CaSnN2 (#166) by r²SCAN → magnetic moment 0.0 μB per atom
Li2SiS3 (#44) by r²SCAN → reflectance at a wavelength of 58.4 nm from time-dependent density functional theory 7.9 %, reflectance at a wavelength of 30.4 nm from time-dependent density functional theory 0.17 %, TDDFT absorption depth at 58.4 nm 22.4 nm, TDDFT absorption depth at 30.4 nm 405.8 nm, absorption length ratio L_abs(30.4 nm)/L_abs(58.4 nm) 18.1
HfOBr2 (Immm) by r²SCAN (remark: without LO-TO splitting) → highest phonon wavenumber at q = 0 (without LO–TO splitting) 457 cm⁻¹
CeThOsIr (#38) by r²SCAN → volume 22 Å³ per atom
SrSiP2O8 (#147), temperature: 300 by Boltzmann equation in PET-MAD (on a structure that the potential relaxed and DFT didn't) → phonon MFP at 50% of cumulative κ_L at 300 K from the Boltzmann transport equation with an MLIP 3.4 nm
GeSb2O6 (#149) by r²SCAN → average electron effective mass 0.43 m0
KNaSiF6 (#149) by r²SCAN → volume 15 Å³ per atom; vs experiment: KNaSiF6 (Pnma): volume = 13.94 Å³/atom (diffraction)
GaAlSe3 (Cc) by r2SCAN+rVV10, averaged at 300 K → direction-averaged hole mass 1.18 m0
La2O2Se (#164) by r2SCAN+rVV10 → D_calc 6.27 g/cc, cohesive energy of the solid 6.80 eV atom⁻¹
post-perovskite CaIrO3 by r²SCAN (remark: the magnetic order is undecided) → maximum on-site magnetic moment 0.41 μ_B, saturation magnetic polarisation J_s 0.00 T, absolute value of the spin polarization at E_F 0.0 %, FM stabilisation energy against the most favourable competing order -2 meV per magnetic atom; vs experiment: saturation moment per atom = 0.008 μB (polycrystal, 5 K, SQUID magnetometry)
rhombohedral LaCuO3 by r2SCAN, harmonic → high-to-low edge ratio of the lowest-lying vibrational band gap at the r2SCAN level (1 if no gap opens) 1, max. phonon freq. (r2SCAN) 608 cm⁻¹, lowest zone-centre optical mode frequency calculated with r2SCAN (negative if imaginary) 59 cm⁻¹
Ga2GeTe (P-4m2) by r²SCAN → lightest principal electron mass 0.22 m0, m*_e along the heaviest axis 0.27 m0, electron density-of-states effective mass 0.57 m0, interband spacing to the next-higher band at the electron band edge 0.68 eV, minimum interband spacing to the next-higher band over near-edge electron states 0.63 eV, smallest principal effective mass of holes 0.33 m0
BeIn2O4 (I4/mmm) by a calculation of effective masses (r2SCAN on HSE06's structure, without spin-orbit coupling) (remark: or more) → maximum eigenvalue of the hole effective-mass tensor 50 m0
Cu2PdWTe4 (P-42m), no spin by r²SCAN → formation energy 0.0 eV atom⁻¹
HgPd2Pt2S5 (#15) by r2SCAN+rVV10 → D_calc 8.31 g/cc, cohesive energy of the solid 4.16 eV atom⁻¹
LiV3Os4 (Im-3m) by r²SCAN → formation energy -0.2 eV atom⁻¹